{"formula": "RbNbO3", "sg": "R3m", "xc": "DFT-PBEsol", "average κL at 300 K [W m⁻¹ K⁻¹]": 7.806, "basal-plane (⊥ c) lattice thermal conductivity at T = 300 K [W m⁻¹ K⁻¹]": 8.110, "lattice thermal conductivity κL along c at 300 K [W m⁻¹ K⁻¹]": 7.198, "average κL at 300 K (isotopically pure) [W m⁻¹ K⁻¹]": 7.854}
{"formula": "PNO", "sg": "I2_12_12_1", "xc": "DFT-PBEsol", "remark": "doubtful: two programs disagree under PBEsol", "average κL at 300 K [W m⁻¹ K⁻¹]": 48.81, "average κL at 300 K (isotopically pure) [W m⁻¹ K⁻¹]": 48.87}
{"formula": "ScAlCO", "sg": "P6_3mc", "case": "-0.8% uniaxial strain along [1-100]", "xc": "PET-MAD-S 1.6 (machine-learned potential)", "average κL at 300 K [W m⁻¹ K⁻¹]": 25.85, "basal-plane (⊥ c) lattice thermal conductivity at T = 300 K [W m⁻¹ K⁻¹]": 27.43, "lattice thermal conductivity κL along c at 300 K [W m⁻¹ K⁻¹]": 22.68, "average κL at 300 K (isotopically pure) [W m⁻¹ K⁻¹]": 25.87}
{"formula": "ordered Mg0.75Zn0.25O", "sg": "P3m1", "case": "+1.5% biaxial strain in the (0001) plane", "xc": "PET-OMat-S (machine-learned potential)", "average κL at 300 K [W m⁻¹ K⁻¹]": 33.82, "basal-plane (⊥ c) lattice thermal conductivity at T = 300 K [W m⁻¹ K⁻¹]": 41.58, "lattice thermal conductivity κL along c at 300 K [W m⁻¹ K⁻¹]": 18.30, "average κL at 300 K (isotopically pure) [W m⁻¹ K⁻¹]": 36.24}
{"formula": "wurtzite MgTe", "xc": "DFT-PBEsol", "remark": "doubtful", "average κL at 300 K [W m⁻¹ K⁻¹]": 8.362, "basal-plane (⊥ c) lattice thermal conductivity at T = 300 K [W m⁻¹ K⁻¹]": 7.895, "lattice thermal conductivity κL along c at 300 K [W m⁻¹ K⁻¹]": 9.295, "average κL at 300 K (isotopically pure) [W m⁻¹ K⁻¹]": 8.594}
{"formula": "Mg4Zn3O7", "sg": "I4/mmm", "case": "-1.5% biaxial strain in the (001) plane", "xc": "PET-OMat-S (machine-learned potential)", "average κL at 300 K [W m⁻¹ K⁻¹]": 8.762, "basal-plane (⊥ c) lattice thermal conductivity at T = 300 K [W m⁻¹ K⁻¹]": 10.57, "average κL at 300 K (isotopically pure) [W m⁻¹ K⁻¹]": 8.976}
{"formula": "ordered MgS0.5Te0.5", "sg": "R3m", "case": "+1.5% biaxial strain in the (0001) plane", "xc": "PET-MAD-S 1.6 (machine-learned potential)", "average κL at 300 K [W m⁻¹ K⁻¹]": 12.14, "basal-plane (⊥ c) lattice thermal conductivity at T = 300 K [W m⁻¹ K⁻¹]": 13.33, "lattice thermal conductivity κL along c at 300 K [W m⁻¹ K⁻¹]": 9.757, "average κL at 300 K (isotopically pure) [W m⁻¹ K⁻¹]": 12.84}
{"formula": "Cd2MgSTe2", "sg": "Imm2", "xc": "PET-MAD-S 1.6 (machine-learned potential)", "average κL at 300 K [W m⁻¹ K⁻¹]": 4.354, "average κL at 300 K (isotopically pure) [W m⁻¹ K⁻¹]": 4.445}
{"formula": "MgCdHg3Te5", "sg": "R3m", "xc": "DFT-PBEsol", "remark": "doubtful", "average κL at 300 K [W m⁻¹ K⁻¹]": 1.515, "basal-plane (⊥ c) lattice thermal conductivity at T = 300 K [W m⁻¹ K⁻¹]": 1.773, "lattice thermal conductivity κL along c at 300 K [W m⁻¹ K⁻¹]": 0.999, "average κL at 300 K (isotopically pure) [W m⁻¹ K⁻¹]": 1.524}
{"formula": "CdZn5Se6", "sg": "R3m", "xc": "PET-OMat-S+D3(BJ) (machine-learned potential)", "average κL at 300 K [W m⁻¹ K⁻¹]": 5.546, "basal-plane (⊥ c) lattice thermal conductivity at T = 300 K [W m⁻¹ K⁻¹]": 6.128, "lattice thermal conductivity κL along c at 300 K [W m⁻¹ K⁻¹]": 4.381, "average κL at 300 K (isotopically pure) [W m⁻¹ K⁻¹]": 5.696, "measured": "CdZn5Se6 (alloy, F-43m): thermal conductivity 3.946 W/(m K) (295 K, photopyroelectric diffusivity and effusivity)"}
{"formula": "Ba2AgO2Cl", "sg": "R-3m", "xc": "PET-MAD-S 1.6 (machine-learned potential)", "average κL at 300 K [W m⁻¹ K⁻¹]": 3.054, "basal-plane (⊥ c) lattice thermal conductivity at T = 300 K [W m⁻¹ K⁻¹]": 3.365, "lattice thermal conductivity κL along c at 300 K [W m⁻¹ K⁻¹]": 2.431, "average κL at 300 K (isotopically pure) [W m⁻¹ K⁻¹]": 3.072}
{"formula": "zincblende SrO", "sg": "F-43m", "xc": "DFT-PBEsol", "average κL at 300 K [W m⁻¹ K⁻¹]": 26.22, "average κL at 300 K (isotopically pure) [W m⁻¹ K⁻¹]": 26.42, "measured": "SrO (Fm-3m): thermal conductivity 12 W/(m K) (300 K)"}
{"formula": "cinnabar (HgS)", "sg": "P3_221", "xc": "DFT (r2SCAN)", "remark": "doubtful", "average κL at 300 K [W m⁻¹ K⁻¹]": 0.937, "basal-plane (⊥ c) lattice thermal conductivity at T = 300 K [W m⁻¹ K⁻¹]": 0.754, "lattice thermal conductivity κL along c at 300 K [W m⁻¹ K⁻¹]": 1.303, "average κL at 300 K (isotopically pure) [W m⁻¹ K⁻¹]": 0.944}
{"formula": "ordered BeS0.5Se0.5", "sg": "P-4m2", "xc": "PET-OMat-S (machine-learned potential)", "average κL at 300 K [W m⁻¹ K⁻¹]": 78.56, "basal-plane (⊥ c) lattice thermal conductivity at T = 300 K [W m⁻¹ K⁻¹]": 85.72, "lattice thermal conductivity κL along c at 300 K [W m⁻¹ K⁻¹]": 64.24, "average κL at 300 K (isotopically pure) [W m⁻¹ K⁻¹]": 106.6}
{"formula": "Ge2Sn", "sg": "I-4m2", "xc": "PET-OMAD-S (machine-learned potential)", "average κL at 300 K [W m⁻¹ K⁻¹]": 14.16, "basal-plane (⊥ c) lattice thermal conductivity at T = 300 K [W m⁻¹ K⁻¹]": 15.59, "lattice thermal conductivity κL along c at 300 K [W m⁻¹ K⁻¹]": 11.30, "average κL at 300 K (isotopically pure) [W m⁻¹ K⁻¹]": 15.02}
{"formula": "GeSi2N4", "sg": "Fd-3m", "case": "at 5 GPa", "xc": "PET-OMat-S (machine-learned potential)", "average κL at 300 K [W m⁻¹ K⁻¹]": 84.93, "average κL at 300 K (isotopically pure) [W m⁻¹ K⁻¹]": 93.89}
{"formula": "GeSi2", "sg": "Imma", "case": "+0.5% uniaxial strain along [010]", "xc": "PET-OMat-S (machine-learned potential)", "average κL at 300 K [W m⁻¹ K⁻¹]": 48.42, "average κL at 300 K (isotopically pure) [W m⁻¹ K⁻¹]": 54.24}
{"formula": "Ruddlesden-Popper Ba2SnO4", "sg": "I4/mmm", "xc": "DFT-PBEsol", "average κL at 300 K [W m⁻¹ K⁻¹]": 4.435, "basal-plane (⊥ c) lattice thermal conductivity at T = 300 K [W m⁻¹ K⁻¹]": 4.765, "lattice thermal conductivity κL along c at 300 K [W m⁻¹ K⁻¹]": 3.775, "average κL at 300 K (isotopically pure) [W m⁻¹ K⁻¹]": 4.453}
{"formula": "Al3P2Sb", "sg": "P3m1", "case": "-0.8% uniaxial strain along [11-20]", "xc": "PET-OMAD-S+D3(BJ) (machine-learned potential)", "average κL at 300 K [W m⁻¹ K⁻¹]": 21.89, "basal-plane (⊥ c) lattice thermal conductivity at T = 300 K [W m⁻¹ K⁻¹]": 26.34, "lattice thermal conductivity κL along c at 300 K [W m⁻¹ K⁻¹]": 13.00, "average κL at 300 K (isotopically pure) [W m⁻¹ K⁻¹]": 22.06}
{"formula": "B3N2P", "sg": "I-4m2", "case": "-0.75% biaxial strain in the (110) plane", "xc": "DFT (r2SCAN)", "remark": "doubtful", "average κL at 300 K [W m⁻¹ K⁻¹]": 189.1, "basal-plane (⊥ c) lattice thermal conductivity at T = 300 K [W m⁻¹ K⁻¹]": 211.4, "average κL at 300 K (isotopically pure) [W m⁻¹ K⁻¹]": 209.6}
{"formula": "ordered HgSe0.75S0.25", "sg": "P-43m", "xc": "PET-OMat-S (machine-learned potential)", "remark": "metallic, and in good metals electrons carry most of the heat; the lattice part leaves out scattering by electrons, so may be too high", "average κL at 300 K [W m⁻¹ K⁻¹]": 0.739, "average κL at 300 K (isotopically pure) [W m⁻¹ K⁻¹]": 0.741}
{"formula": "YVO4", "sg": "I4_1/amd", "xc": "DFT-PBEsol", "average κL at 300 K [W m⁻¹ K⁻¹]": 8.579, "basal-plane (⊥ c) lattice thermal conductivity at T = 300 K [W m⁻¹ K⁻¹]": 7.551, "lattice thermal conductivity κL along c at 300 K [W m⁻¹ K⁻¹]": 10.63, "average κL at 300 K (isotopically pure) [W m⁻¹ K⁻¹]": 8.586, "measured": "thermal conductivity 9.5 W/(m K) (single crystal, along c, undoped, approximate literature average), thermal conductivity 8.9 W/(m K) (in the basal plane, 295 K, quasi-one-dimensional flash method)"}
{"formula": "MoN2", "sg": "P63/mmc", "case": "-1.2% uniaxial strain along [11-20]", "xc": "PET-OMAD-S (machine-learned potential)", "average κL at 300 K [W m⁻¹ K⁻¹]": 100.2, "basal-plane (⊥ c) lattice thermal conductivity at T = 300 K [W m⁻¹ K⁻¹]": 93.61, "lattice thermal conductivity κL along c at 300 K [W m⁻¹ K⁻¹]": 113.4, "average κL at 300 K (isotopically pure) [W m⁻¹ K⁻¹]": 138.8}
{"formula": "ordered Al0.5Ga0.5N", "sg": "P3m1", "case": "4 + 4 superlattice", "xc": "PET-OMat-S+D3(BJ) (machine-learned potential)", "average κL at 300 K [W m⁻¹ K⁻¹]": 125.7, "basal-plane (⊥ c) lattice thermal conductivity at T = 300 K [W m⁻¹ K⁻¹]": 161.4, "lattice thermal conductivity κL along c at 300 K [W m⁻¹ K⁻¹]": 54.26, "average κL at 300 K (isotopically pure) [W m⁻¹ K⁻¹]": 137.2}
{"formula": "Mg6ZnO7", "sg": "R-3m", "case": "at 8 GPa", "xc": "PET-OMat-S (machine-learned potential)", "average κL at 300 K [W m⁻¹ K⁻¹]": 17.50, "basal-plane (⊥ c) lattice thermal conductivity at T = 300 K [W m⁻¹ K⁻¹]": 20.95, "lattice thermal conductivity κL along c at 300 K [W m⁻¹ K⁻¹]": 10.60, "average κL at 300 K (isotopically pure) [W m⁻¹ K⁻¹]": 18.79}
{"formula": "BaSrAlNbO6", "sg": "F-43m", "xc": "DFT (r2SCAN)", "remark": "doubtful: two programs disagree under PBEsol", "average κL at 300 K [W m⁻¹ K⁻¹]": 7.644, "average κL at 300 K (isotopically pure) [W m⁻¹ K⁻¹]": 7.664}
{"formula": "SnGeSi4", "sg": "Imm2", "case": "at 1 GPa", "xc": "PET-OMat-S (machine-learned potential)", "average κL at 300 K [W m⁻¹ K⁻¹]": 42.77, "average κL at 300 K (isotopically pure) [W m⁻¹ K⁻¹]": 47.84}